Calculated properties

Compound; Space group; System; Functional; Remark; Result; measured
tetragonal SnPtO4; I4_1md, #109; -; DFT-PBEsol; doubtful; "⟨ε_∞⟩ 7.653; static refractive index n(0) averaged over directions 2.766"; -
PtAg3Cu4; Pmm2; -; DFT-PBEsol; -; atomic volume 13.9 Å³/atom; -
cubic Cr2As; Fm-3m, #225; -; DFT-HSE06; "not the ground state; doubtful"; atomic volume 20.0 Å³/atom; Cr2As (P4/nmm): volume 13.64 Å³/atom (diffraction)
monoclinic In2ZrSnF10; C2/m, #12; -; LMBJ; -; electron band mass 0.93 m0; -
tetragonal indium monobismuthide; P4/nmm, #129; (100) in-plane biaxial strain of +4.5%, no out-of-plane cell relaxation; DFT-PBEsol; without LO-TO splitting; highest-frequency Γ mode without LO–TO splitting 112 1/cm; -
trigonal Co2Ga3; P-3m1, #164; -; PBEsol+DMFT; -; "largest local d moment surviving at long times in the paramagnet 0.211 μ_B; largest instantaneous d-electron local moment 1.384 μ_B; m*/m_band 1.411"; -
trigonal caesium hexafluoromanganate(IV); P-3m1, #164; (0001)-plane biaxial strain: -2%; PET-OMat-S (machine-learned potential); -; "strain energy E_s 2.408 meV per atom; average of the two in-plane principal stresses (tension taken as positive) -1.024 GPa"; -
hexagonal copper aluminum selenide; P6_3/mmc, #194; -; DFT-PBEsol; -; atomic volume 21.7 Å³/atom; CuAlSe2 (I-42d): volume 21.54 Å³/atom (diffraction)
tetragonal MgMnSi; P4/nmm, #129; -; DFT-PBEsol; -; min. optical phonon freq. at Γ (imag. as negative) 179.9 1/cm; -
tetragonal Mn2Zr2CGe2; I4/mmm, #139; -; LDA+SOC; -; "electronic DOS in a window of about ±0.2 eV centered on the Fermi energy 0.711 states/eV per atom; max. atomic spin moment m_s 0.857 μ_B; maximum magnitude of the site-projected orbital moment 0.010 μ_B"; -
HgZn3S4; Amm2; Imm2 order; Stillinger-Weber (force field); -; relative energy vs. P-43m ordering 5.031 meV per atom; -
trigonal SnHg2STe2; P-3m1, #164; -; PET-OMat-S (machine-learned potential); without LO-TO splitting; highest-frequency Γ mode without LO–TO splitting 128 1/cm; -
triclinic C20H16Br2; P-1, #2; at a pressure of 6 GPa; r²SCAN+D4; doubtful: the cell isn't fully relaxed; electron band mass 1.10 m0; -
tetragonal CrInAl2; I4/mmm, #139; -; vdW-DF-cx; doubtful: it includes the strain energy of another functional's geometry; enthalpy of formation 0.10 eV atom⁻¹; -
cubic CePt4In; F-43m, #216; (001)-plane biaxial strain: -2%; DFT-r2SCAN; -; atomic volume 18.1 Å³/atom; -
CsNa2Bi; Fm-3m; -; DFT (LDA); -; theoretical minimum vertical band gap 0.155 eV; -